## 1T-titanium(IV) selenide in P$\bar{3}$m1, no. 164
DFT-r2SCAN results
density of electronic states g(E) within roughly 0.2 eV on either side of the Fermi level: 0.244 states/eV per atom
mean carrier speed at the Fermi energy: 3.919 10⁵ m/s

## TiBi$_{2}$AlO$_{6}$ in R$\bar{3}$, no. 148, (0001) biaxial strain, ε = +1.2%
DFT-PBEsol results
(0001) out-of-plane strain: -0.955 %

## O1-nickel(IV) oxide in P$\bar{3}$m1, no. 164
DFT (LDA) results
remark: doubtful
mean clamped-ion dielectric constant: 13.56

## CsAuCuCl$_{3}$ in Ama2, no. 40
HSE06+D3(BJ)-ATM results
computed minimum vertical band gap: 2.402 eV

## Ag$_{2}$ZnPbS$_{4}$ in I$\bar{4}$2m, no. 121, (100) biaxial strain, ε = +2.4%
PBE+D3(BJ) results
cell volume per atom: 23 A^3/atom

## In$_{2}$Ga$_{3}$AlN$_{6}$ in P3m1, no. 156
PET-OMat-S (machine-learned potential) results
shear modulus (VRH average): 111.5 GPa
isotropic Young's modulus in the Voigt–Reuss–Hill (VRH) scheme: 279.7 GPa
stiffness matrix element C11: 371.7 GPa
stiffness matrix element C12: 123.6 GPa
stiffness matrix element C13: 72.87 GPa
stiffness matrix element C33: 427.9 GPa

## α-trigermanium tetranitride
PW91 results
remark: doubtful: it includes the strain energy of another functional's geometry
E$_{f}$: -0.1 eV per atom
experiment: Ge3N4 (phase not stated): formation enthalpy = -15.7 kcal/mol (298 K)

## SnSi$_{4}$C$_{5}$ in R3m, no. 160
PW91 results
CBM effective mass: 0.40 m_e

## Pb2SnHfO6 in R3m, -4.5% uniaxial strain along [11-20]
DFT-PBEsol results
remark: doubtful
harmonic average of the effective mass of holes over crystal directions: 0.951 m_e

## Ba$_{2}$LaNa$_{3}$O$_{6}$ in P4/mmm, no. 123
MACE-MPA-0 (machine-learned potential) results
cell volume per atom: 18 A^3/atom

## A15 Mo3Ga in Pm-3n, +2% biaxial strain in the (001) plane
PET-MAD-S 1.6 (machine-learned potential) results
cell volume per atom: 16 A^3/atom
experiment: unstrained Mo3Ga (Pm-3n): volume = 15.05 Å³/atom (35 K, diffraction)

## Ta2O5 in Pmmn, -1.5% uniaxial strain along [001]
DFT-PBE results
elastic strain energy: 4.617 meV per atom
σ (uniaxial, tension positive): -8.155 GPa

## silicon(IV) oxide in C2, no. 5
PBE0 results
computed minimum vertical band gap: 8.299 eV
experiment: SiO2 (P42/mnm): optical gap = 8.75 eV (single crystal, 290 K, optical absorption threshold)

## RuIrNi2Si8 in P4/mmm
DFT-PBE results
E$_{f}$: -0.4 eV per atom

## ZrMo$_{5}$N$_{6}$ in C2/m, no. 12
AM05 results
cell volume per atom: 10 A^3/atom

## Cd$_{2}$Zn$_{3}$O$_{5}$ in R3m, no. 160, (10$\bar{1}$0) biaxial strain, ε = +1.5%
CHGNet 0.3.0+D3(BJ) (machine-learned potential) results
cell volume per atom: 14 A^3/atom